Computed values

compound, space group, system, theory, remark, result, experimental value
trigonal GaAlP₂ (gallium aluminum phosphide), P3m1, -, GGA-PBE, -, arithmetic mean of the Voigt and Reuss shear moduli 47.84 GPa; Young's modulus E in the Hill approximation 119.5 GPa; C13 35.37 GPa; C33 172.0 GPa; C44 39.11 GPa, -
rhombohedral Ti₂CN, R3̄m, -, rVV10, -, N(E) within ~0.2 eV of EF 0.333 states/eV per atom, -
tetragonal TiVO₄ (titanium vanadium oxide), I4̄m2, -1% biaxial strain parallel to (110), MACE-MPA-0 (machine-learned potential), -, mean atomic volume 12 A^3/atom, -
m-HfO₂, -, -, r²SCAN, doubtful: it includes the strain energy of another functional's geometry, total energy with respect to the Pca21 structure -20.63 meV/atom, -
AgNiTi2F11, C2/m, -, PBE+U, -, E_form -3.1 eV atom⁻¹, -
tetragonal Ba₂SrTi₃O₉ (barium strontium titanium oxide), P4/mmm, "ε_[001] = -0.5%, uniaxial", GGA-PBE, -, total energy per atom referenced to zero strain 0.254 meV/atom; uniaxial tensile stress (negative in compression) -1.222 GPa, -
hexagonal VN (vanadium nitride), P6̄2m, -, MACE-MPA-0 (machine-learned potential), -, E_form -0.9 eV atom⁻¹, "VN (face centred cubic, Fm-3m): formation enthalpy = -218 kJ/mol, or -1.13 eV/atom"
CaS3, Pmm2, -, GGA-PBE, "doubtful: the k-mesh, or the interpolation on it, may be too coarse", mean atomic volume 22 A^3/atom, -
cubic Sr-Bi compound Sr₄Bi₃, I4̄3d, -, LDA, -, unit-cell edge length a 9.908 Å; density 6.674 g/cm^3; mean nearest-neighbor separation 3.329 Å, a = 10.101 Å (diffraction)
Pb3SiGe4, P-43m, -, GGA-PBE, -, density 6.472 g/cm^3; mean nearest-neighbor separation 2.599 Å; unit-cell edge length a 6.225 Å; avg. NN distance at the Pb site (4 neighbors) 2.768 Å, -
orthorhombic Cd₂MnO₄ (cadmium manganese oxide), Fmmm, at 7.5 gigapascals, GGA-PBEsol, -, mean atomic volume 11 A^3/atom, -
bismuthinite (Bi₂S₃), Pnma, -, RPBE, -, effective mass of electrons 0.34 m_e, "electron mass = 0.76 m_e (polycrystal, 3.4e+19 carriers per cm³, 295 K)"